Calculations on Ga2AlBSb4 (space group P3m1) with DFT-r2SCAN (remark: doubtful; metallic, and in good metals electrons carry most of the heat; the lattice part leaves out scattering by electrons, so may be too high) yield a phonon thermal conductivity along the c-axis at 300 K of 13.35 W/m-K.

Calculations on tetragonal CdAg2SiS4 (space group I-42m, no. 121) with DFT-r2SCAN (remark: doubtful: two programs disagree under PBEsol) yield a phonon thermal conductivity along the c-axis at 300 K of 0.533 W/m-K.

Calculations on trigonal AlIn2P2Sb (space group P3m1, no. 156) with DFT-r2SCAN (remark: doubtful) yield a phonon thermal conductivity along the c-axis at 300 K of 29.62 W/m-K.

Calculations on 3R-tungsten(IV) sulfide (space group R3m, no. 160) (+1.2% [1-100] uniaxial strain) with r2SCAN+D3(BJ) (remark: doubtful: the differences between the cells may be largely numerical noise or rounding) yield a phonon thermal conductivity along the c-axis at 300 K of 3.296 W/m-K. Experimentally, unstrained WS2 (P63/mmc) has a thermal conductivity of 2.9 W/(m K) (along c, 295 K, frequency-domain thermoreflectance).